CrC6O6 (Pnma): calculated and measured properties

### Volume
| source | value | notes |
|---|---|---|
| DFT-PBEsol | 18.34 Å³/atom | calculated |
| SCAN | 15.06 Å³/atom | calculated |
| vdW-DF2 | 15.52 Å³/atom | calculated |
| DFT (LDA) | 13.53 Å³/atom | calculated |
| vdW-DF-cx | 16.05 Å³/atom | calculated |
| PBE0 | 19.07 Å³/atom | calculated |
| DFT-PBE | 19.58 Å³/atom | calculated |
| DFT (r2SCAN) | 15.49 Å³/atom | calculated |
| PET-OMATPES (a learned potential that was trained on r2SCAN), at its own relaxed structure and not DFT's | 15.15 Å³/atom | calculated |
| rev-vdW-DF2 | 15.08 Å³/atom | calculated |
| HSEsol | 17.73 Å³/atom | calculated |
| hybrid DFT (HSE06) | 19.03 Å³/atom | calculated |
| BEEF-vdW | 16.29 Å³/atom | calculated |
| r2SCAN+D4 | 14.61 Å³/atom | calculated |
| expt. | 15.90 Å³/atom | diffraction |